Calculated properties

Crystal; Space group; System; experiment; Method; Remark; Result
Ga5InAs6; P3m1; -; -; GFN1-xTB (tight binding); -; c44 22.83 GPa
HfSnSe4; -; sheet, -2% uniaxial strain along a shortest lattice vector; -; optB86b-vdW; -; electron work function 5.86 eV
NbSi2CGe2; P3m1; -; -; PW91; -; density of states within about 0.2 eV of the Fermi energy 0.395 states/eV per atom
Ga3AlPBi3; Cm; on the lattice of Ga3AlPSb3; -; WC; -; density of states within about 0.2 eV of the Fermi energy 0.069 states/eV per atom
NaReO4; I41/amd; -; -; vdW-DF; -; c44 10.53 GPa
SnSi6C7; R3m; -0.75% uniaxial strain along [0001]; -; PBEsol+D3; -; calculated band gap E_g 0.39 eV
NaLi2F3 (sodium lithium fluoride); I4/mmm; -1% uniaxial strain along [001]; -; HSE06@PBE; -; calculated E_g^dir 9.515 eV
Si3C2Ge; P3m1; at 1.5 GPa; -; LAK; -; density of states within about 0.4 eV of the Fermi energy 0.196 states/eV per atom
GaAlN2 (gallium aluminum nitride); P3m1; -1% biaxial strain in the (0001) plane; -; HSE06@PBE; -; calculated band gap E_g 4.13 eV
SrSc2ZrO6 (strontium scandium zirconium oxide); P4/mmm; -; -; DFT (PBEsol); -; "theoretical density 4.881 g/cm^3; average nearest-neighbor distance 2.122 Å; lattice constant a 3.914 Å; unit cell dimension c 8.099 Å; mean Sr-site bond distance (CN = 4) 2.768 Å"
MnMoN2; P-6m2; -; -; DFT (PBE); not the ground state; "density of states within about 0.2 eV of the Fermi energy 0.514 states/eV per atom; Fermi velocity averaged over the Fermi surface 1.726 10⁵ m/s; spin polarization near the Fermi level 53.21 %; largest local spin magnetic moment μ_spin 2.624 μ_B"
hexagonal diamond (C); -; -3% biaxial strain in the (10-10) plane; unstrained C (diamond, Fd-3m): smallest direct gap = 7.02 eV (single crystal, 295 K, reflectance); rSCAN; -; calculated E_g^dir 4.532 eV
PbSiPAs; R3m; at 4 GPa; -; rev-vdW-DF2; -; volume 22.0 Å^3/atom
TiGe; F-43m; -; -; hybrid DFT (HSE06); -; calculated band gap E_g 0.57 eV
MnWSb2 (manganese tungsten antimonide); P-3m1; -; -; LAK; -; total magnetic moment per atom 0.41 μB per atom
Nb2W2S7Se; P3m1; -3% uniaxial strain along [1-100]; -; PBE+D3(BJ); -; "density of states within about 0.4 eV of the Fermi energy 0.367 states/eV per atom; energy relative to the unstrained structure 10.14 meV per atom; uniaxial stress σ (positive in tension) -5.827 GPa"
TiMoSe2S2; P-6m2; -; -; PBE+D3(BJ); -; volume 19.0 Å^3/atom
ZrTi3O8 (zirconium titanium oxide); C222; +1.2% biaxial strain in the (100) plane; -; DFT (PBEsol); -; "maximum first-shell bond length around oxygen 2.120 Å; out-of-plane strain ε_⊥ for the (100) orientation -1.379 %"
NiV2 intermetallic; Fm-3m; -; -; DFT (PBEsol); -; density of states within about 0.2 eV of the Fermi energy 1.795 states/eV per atom
MnCoNi2 intermetallic; Pmmm; -0.8% uniaxial strain along [100]; -; PET-OMat-S (machine-learned potential); -; volume 11.3 Å^3/atom
AgCrS2; R3m; -1% uniaxial strain along [0001]; unstrained AgCrS2 (R3m): ordered moment = 2.66 μB (for Cr, 1.5 K, neutron powder diffraction); r²SCAN+rVV10; -; largest local spin magnetic moment μ_spin 3.042 μ_B
PdNiSi2 (palladium nickel silicide); Pmc2_1; -; -; DFT (r2SCAN); -; density of states within about 0.2 eV of the Fermi energy 0.259 states/eV per atom
SrCaHfNbO6; F-43m; -; -; DFT (r2SCAN); -; density of states within about 0.2 eV of the Fermi energy 0.226 states/eV per atom
rock-salt NbC; Fm-3m; at 1.5 GPa; NbC (Fm-3m) at ambient pressure: zone-centre TO phonon = 17 THz (zone-centre optical mode, TO and LO not distinguished); RPBE; without LO-TO splitting; highest optical phonon frequency at Γ 517 cm⁻¹